{"formula": "boron nitride (BN)", "sg": "Fmm2, No. 42", "case": "external pressure of 3 GPa", "xc": "GFN1-xTB (tight binding)", "mean atomic volume [Å³ per atom]": 8, "experiment": "BN (F-43m) at ambient pressure: volume = 5.91 Å³/atom (diffraction)"}
{"formula": "LaPd2P2", "sg": "I4/mmm", "xc": "GGA-PBE", "mean atomic volume [Å³ per atom]": 18}
{"formula": "ordered CdS₀.₅Te₀.₅", "sg": "P3m1, No. 156", "xc": "revPBE+D3", "mean atomic volume [Å³ per atom]": 29}
{"formula": "body-centered cubic tantalum metal", "xc": "GGA-PBE", "mean atomic volume [Å³ per atom]": 18, "experiment": "volume = 18.01 Å³/atom (diffraction)"}
{"formula": "Ni₂PdSn", "sg": "F4̄3m, No. 216", "xc": "WC", "mean atomic volume [Å³ per atom]": 14}
{"formula": "chalcopyrite cadmium tin arsenide", "xc": "revPBE", "mean atomic volume [Å³ per atom]": 31}
{"formula": "Ag2PdSn", "sg": "P3m1", "xc": "GGA-PBEsol", "mean atomic volume [Å³ per atom]": 18}
{"formula": "ordered Hf₀.₇₅Ti₀.₂₅B", "sg": "Cmmm, No. 65", "case": "external pressure of 3 GPa", "xc": "GGA-PBEsol", "mean atomic volume [Å³ per atom]": 13}
{"formula": "Ti₂CrMoAl₁₂", "sg": "P4/mmm, No. 123", "case": "uniaxially strained by +1.5% along [100]", "xc": "MACE-MPA-0 (machine-learned potential)", "mean atomic volume [Å³ per atom]": 15}
{"formula": "Gd₄PrCo₆Hg₁₁", "sg": "Cmmm, No. 65", "xc": "PBE+U", "mean atomic volume [Å³ per atom]": 21}
{"formula": "Cd₃ZnSe₂Te₂", "sg": "P3m1, No. 156", "xc": "r²SCAN", "mean atomic volume [Å³ per atom]": 30}
{"formula": "BaMnGe", "sg": "P4/nmm, No. 129", "case": "-1.6% biaxial strain parallel to (001)", "xc": "GGA-PBE", "mean atomic volume [Å³ per atom]": 29, "experiment": "unstrained BaMnGe (P4/nmm): volume = 26.73 Å³/atom (diffraction)"}